Computed values

formula; space group; system; method; remark; result; observed
(010)-oriented IrMoO5 surface; Amm2; 7.9 Å film; DFT (r2SCAN); doubtful: it includes the strain energy of another functional's geometry; surface energy σ 0.8 J m⁻²; -
ZrOS (zirconium oxysulfide); P213; (001) surface plane, 11.4 Å film; DFT (PBEsol); -; "average nearest-neighbour interatomic distance 2.177 Å; distance between the top and bottom atomic planes of the slab 9.783 Å; shortest interatomic contact 1.897 Å"; -
L12 Fe3Pt; Pm-3m; -; DFT (PBEsol); -; "density of states N(E) averaged over approximately E_F ± 0.2 eV 1.155 states/eV per atom; spin polarization near E_F -35.28 %; largest single-site spin moment (m_max) 2.520 μ_B"; ordered moment 2.7 μB (for Fe)
HfSiO4 (hafnium silicate); Pmn21; neutral O self-interstitial, 48-atom cell; DFT (r2SCAN); -; "calculated largest E_g near the Fermi energy 3.421 eV; calculated HOMO-LUMO energy gap ΔE_HL 3.421 eV"; undoped HfSiO4 (amorphous): band gap 6.0 eV
MgCd3SSe3; R3m; -; DFT (PBEsol); -; compression modulus 53 GPa; -
SnGeSi; C2/m; (001) surface, 16.0 Å film, hydrogen-capped; hybrid DFT (HSE06); -; ionization energy 4.9 eV; -
AlZn; P-6m2; In substituting for Al, 1 in 18; PBE+D3; doubtful: it includes the strain energy of another functional's geometry; ΔE_sub 0.6 eV; -
LaY3O6; P3m1; Zr substituting for Y (site 1 of 3), 1 in 12; r2SCAN+D3(BJ)-ATM; doubtful; total spin magnetic moment of the cell 1 μ_B; -